Calculated properties

crystal & space group & system & theory & remark & result & experiment \\
\hline
fluorite-type PtIn₂ & - & - & HSE03+SOC & - & atomic volume 21.9 A^3/atom & volume = 21.48 Å³/atom (diffraction) \\
Y₁₀CuAu & I4/mmm, no. 139 & - & r²SCAN & - & lowest optical-branch frequency at the BZ center (negative for an imaginary mode) 42.57 cm^-1 & - \\
Zr₅Zn & P6̄2m, no. 189 & - & MACE-MPA-0 (machine-learned potential) & - & atomic volume 21.8 A^3/atom & - \\
Pb₄SiGe₃ & P3m1, no. 156 & - & r²SCAN & - & lowest optical-branch frequency at the BZ center (negative for an imaginary mode) 24.83 cm^-1 & - \\
Pb₄SeTe₃ & P4/mmm, no. 123 & - & LDA (VWN) & - & calculated minimum direct band gap 0.322 eV & - \\
NbTaSnSe₆ & P3m1, no. 156 & - & LDA & - & calculated bandgap energy 0.00 eV & - \\
zinc-blende HgTe & - & pressure: 2 GPa & GGA-PBEsol & without LO-TO splitting & highest Γ-point phonon frequency 121 cm^-1 & HgTe (zinc blende, F-43m): highest zone-centre phonon = 116 cm⁻¹ (film, 1.5 K, resonant Raman scattering) \\
HfRu₂B₂ & I4/mmm, no. 139 & pressure: 12 GPa & HSE06 & - & atomic volume 11.5 A^3/atom & - \\
LiInSSe & I2₁2₁2₁, no. 24 & - & SevenNet-0 (machine-learned potential) & - & atomic volume 25.2 A^3/atom & - \\
RbCl2 & I4/mmm & on the lattice of CsCl2 & HLE16 & - & average electronic part of the relative permittivity 2.414; directionally averaged long-wavelength refractive index 1.554; linear birefringence (e-ray index minus o-ray index) 0.618 & - \\
AuIn2 & Fm-3m & -1.6% uniaxial strain along [111] & MS1 & - & density of states within about 0.2 eV of the Fermi energy 0.324 states/eV per atom; mean Fermi velocity ⟨v_F⟩ 11.87 10⁵ m/s; total energy per atom referenced to zero strain 0.004 meV/atom; σ (uniaxial, tension positive) -0.788 GPa & - \\
Ba₂In₂O₅ & P4/mmm, no. 123 & - & GGA-PBEsol & doubtful: the gap is so narrow that the bands may be inverted & electron effective mass 0.17 mₑ & - \\
Sn5GeSi4C2 & Cm & - & r²SCAN & - & lowest optical-branch frequency at the BZ center (negative for an imaginary mode) 64.09 cm^-1 & - \\
CoInSi & P2₁/m, no. 11 & biaxially strained by +3% in the (010) plane, cell otherwise fixed & r²SCAN+rVV10 & - & density of states within about 0.2 eV of the Fermi energy 0.537 states/eV per atom; total energy per atom referenced to zero strain 24.90 meV/atom; average in-plane stress (tensile positive) 8.019 GPa & - \\
V₂Ru & P3̄m1, no. 164 & - & GGA-PBEsol & - & density of states within about 0.2 eV of the Fermi energy 0.584 states/eV per atom; VRH shear modulus G 114.3 GPa; Hill Young's modulus E_H 298.7 GPa; second-order elastic constant C11 400.8 GPa; second-order elastic constant C12 176.6 GPa; second-order elastic constant C13 194.3 GPa & - \\
GaBP2 & Pmc21 & - & PBEsol+D3(BJ) & - & atomic volume 15.0 A^3/atom & - \\
WRu & Pmma, no. 51 & - & HSE06 & - & density of states within about 0.2 eV of the Fermi energy 0.754 states/eV per atom; mean Fermi velocity ⟨v_F⟩ 4.609 10⁵ m/s & - \\
CaAu₂In & I4/mmm, no. 139 & - & HISS & - & calculated bandgap energy 0.00 eV & - \\
Mg₂Hf₅Zr₃Zn₂ & Imm2, no. 44 & - & HSE06 & - & calculated bandgap energy 0.00 eV & - \\
TiNbIr₆ & P4/mmm, no. 123 & - & OFR2 & - & heat of formation -0.71 eV per atom & - \\
Cs₃SbS₃ & R3m, no. 160 & - & GGA-PBEsol & - & second-order elastic constant C13 13.11 GPa; second-order elastic constant C33 36.60 GPa; second-order elastic constant C44 7.80 GPa; ν (Hill average) 0.338; isotropic aggregate V_P 2.125 km/s; polycrystalline shear wave velocity 1.051 km/s & - \\
L21 TaCo₂Al & - & (001)-plane biaxial strain: -0.75% & GGA-PBEsol & - & atomic volume 12.7 A^3/atom & - \\
CaLu₂SnO₆ & R3, no. 146 & - & HSE06 & - & calculated bandgap energy 5.11 eV & - \\
MgHgS₂ & Cm, no. 8 & - & GGA-PBEsol & - & atomic volume 21.7 A^3/atom & - \\